1. HfTaSe3Te (P3m1): rVV10 bulk modulus K 37 GPa
2. ordered Sn0.25Ge0.75Te (R-3m): SevenNet-0 (machine-learned potential) bulk modulus K 51 GPa [lab value: Sn0.25Ge0.75Te (alloy, R3m): bulk modulus = 34 GPa (resonant ultrasound spectroscopy at room temperature)]
3. MnCo2Ni (I-4m2): DFT (LDA) bulk modulus K 267 GPa
4. Sc2Ru4GaZn (P4/mmm): PET-MAD-S 1.6 (machine-learned potential) bulk modulus K 171 GPa
5. Cr4Fe (I4/m): MACE-MPA-0 (machine-learned potential) bulk modulus K 188 GPa
6. Hf2ZrCo3 (P4/mmm): DFT-PBEsol bulk modulus K 154 GPa
7. Ba2ReNiO6 (Fm-3m): CHGNet 0.3.0 (machine-learned potential) bulk modulus K 111 GPa
8. RbCaLuF6 (P-6): DFT-r2SCAN bulk modulus K 81 GPa
9. FeIr3 (Pm-3m), at the lattice parameters of UIr3: DFT-r2SCAN bulk modulus K 119 GPa
10. Sc4RuRh (I422), under 4 GPa: DFT-PBEsol bulk modulus K 117 GPa
11. Cu2CdSiS2Se2 (Fmm2): DFT-PBEsol bulk modulus K 76 GPa
12. Nb5Cd (Cmmm): DFT-HSE06 bulk modulus K 153 GPa
13. CuAl3P2S2 (P-4m2), at the lattice parameters of CuAl3P2Se2: PBEsol+U+SOC bulk modulus K 58 GPa
14. Fe3Ir4Si (I4/mmm): DFT-r2SCAN (remark: not the ground state; doubtful: it relaxed to a cell whose proportions differ from the given one's by over 8%) bulk modulus K 251 GPa
15. Co3Ni3Cu (Cm): EAM (force field) bulk modulus K 172 GPa
16. Cs2LiCoI6 (P-3m1): PET-OMat-S (machine-learned potential) bulk modulus K 7 GPa
17. ordered AlSb0.25As0.75 (Amm2): MACE-MPA-0 (machine-learned potential) bulk modulus K 71 GPa
18. ZrGaAl2 (P4/mmm): DFT-PBEsol bulk modulus K 106 GPa
19. ScMnGe (P-62m): DFT-r2SCAN bulk modulus K 88 GPa
20. LaLuO3 (Imma): DFT-r2SCAN bulk modulus K 149 GPa
21. Mn5Au (P-62m): DFT-PBEsol bulk modulus K 262 GPa
22. BaSrHgPb (F-43m): DFT (LDA) bulk modulus K 35 GPa
23. FrCrSe2 (R-3m): DFT-r2SCAN bulk modulus K 46 GPa
24. ordered In0.75Ga0.25N (Pm-3m): DFT-PBEsol bulk modulus K 186 GPa
25. LiLaRu2O6 (P4/mmm): SevenNet-l3i5 (machine-learned potential) bulk modulus K 168 GPa
26. Ti2BiAs (R-3m), on the lattice of Zr2BiAs: DFT-HSE06 bulk modulus K 47 GPa
27. Ag7Ge (Fm-3m), on the lattice of Pd7Ge: DFT-r2SCAN bulk modulus K 220 GPa
28. Fe4IrRhSi2 (P-4m2): PET-OMat-S (machine-learned potential) bulk modulus K 208 GPa
29. CoCuAs (F-43m): WC bulk modulus K 145 GPa
30. ScBi2FeO6 (R-3): MACE-MPA-0 (machine-learned potential) bulk modulus K 97 GPa
31. Mg3Cu4Sn (I4/mmm): DFT-HSE06 bulk modulus K 75 GPa
32. Li8Sn (I4/mmm): PET-OMat-S (machine-learned potential) bulk modulus K 19 GPa